Computed values

WSBr4 (P-1)
functional: LDA
theoretical band-gap energy: 1.12 eV

VHf2SeS5 (Cm)
functional: TM
theoretical band-gap energy: 0.00 eV

AgCd2GaS2Se2 (Cm)
functional: r2SCAN+rVV10
theoretical band-gap energy: 0.34 eV

Sr3Sb2O8 (R-3m), (0001) in-plane biaxial strain of -2%
functional: PBEsol
theoretical band-gap energy: 2.54 eV

In3AlNAs3 (P3m1), +2.4% biaxial strain in the (0001) plane, other dimensions held
functional: HSE06
theoretical band-gap energy: 0.00 eV

Zr2Ti2Si3GeTe4 (C2)
functional: OFR2
theoretical band-gap energy: 0.00 eV

HfTiGe2O8 (I-4)
functional: WC
theoretical band-gap energy: 2.64 eV

Ag2Sb2MnTe6 (C2/m)
functional: r2SCAN
theoretical band-gap energy: 0.00 eV

Ti4Si3Ge (P2/m), uniaxial [100] strain of +3%
functional: r2SCAN
theoretical band-gap energy: 0.00 eV

Ni3In (Pm-3m), +4.5% shear strain between [001] and [110]
functional: HSE06
theoretical band-gap energy: 0.00 eV
expt.: unstrained Ni3In (P63/mmc): band gap = 0 eV (a metal, no gap)

Pb4SnS4Te (I4mm), uniaxial [100] strain of +1%
functional: r2SCAN
theoretical band-gap energy: 0.64 eV

CsLiTeBr4Cl2 (C2), at 8 GPa
functional: GW (G₀W₀@r2SCAN)
theoretical band-gap energy: 3.38 eV

SiO2 (P212121), (010) in-plane biaxial strain of +1%
functional: HSE06
theoretical band-gap energy: 7.48 eV
expt.: unstrained SiO2 (phase not stated): band gap = 9.0 eV (300 K)

ZrNbMnFe (F-43m)
functional: HSE06
theoretical band-gap energy: 0.00 eV

AgGaSe2 (P-4m2)
functional: LDA
theoretical band-gap energy: 0.00 eV
expt.: AgGaSe2 (chalcopyrite, I-42d): band gap = 1.8 eV (298 K, direct)

OsSb6O12 (R-3)
functional: r2SCAN+D3(BJ)
theoretical band-gap energy: 0.00 eV

Nb2Se3 (P21/m), (100) in-plane biaxial strain of +1.2%
functional: HSE06
theoretical band-gap energy: 0.00 eV
expt.: unstrained Nb2Se3 (P21/m): band gap = 0 eV (a metal, no gap)

Cs2BaSrTe2F2 (P4mm), P = 1.5 GPa
functional: LDA
theoretical band-gap energy: 1.14 eV

LaCu3O4 (Pm-3n), at 12 GPa
functional: HSE06
theoretical band-gap energy: 0.00 eV

Pt2PdFe3 (P3m1)
functional: WC
theoretical band-gap energy: 0.00 eV

Mn3Ni2IrSi6 (C2/m)
functional: r2SCAN+rVV10
theoretical band-gap energy: 0.00 eV

Cs2PtF5 (P4/mmm), using the Fr2PtF5 cell parameters
functional: r2SCAN
theoretical band-gap energy: 0.00 eV

TiZrCN (R3m), -1.6% uniaxial strain along [1-100]
functional: r2SCAN
theoretical band-gap energy: 0.00 eV

As4Te5 (P21/m), P = 1 GPa
functional: B3LYP
theoretical band-gap energy: 1.60 eV

GdY3Ti4O12 (Pm)
functional: HSE06
remark: not the ground state; doubtful
theoretical band-gap energy: 1.86 eV

UFe3B2 (P6/mmm)
functional: PBEsol+SOC
theoretical band-gap energy: 0.00 eV

Pb3SnTe4 (C2/m)
functional: r2SCAN
theoretical band-gap energy: 0.78 eV

InScO3 (R3m)
functional: r2SCAN
theoretical band-gap energy: 2.81 eV

AgAlSiTe2Se2 (C2), C2 ordering, 100% unlike pairs
functional: rSCAN
theoretical band-gap energy: 2.02 eV

TiHfCr (Imma)
functional: PBEsol
theoretical band-gap energy: 0.00 eV

MoAl (Pmma)
functional: HSE06
theoretical band-gap energy: 0.00 eV

LuZrNO2 (I212121), P = 8 GPa
functional: DD-r2SCANH
theoretical band-gap energy: 3.87 eV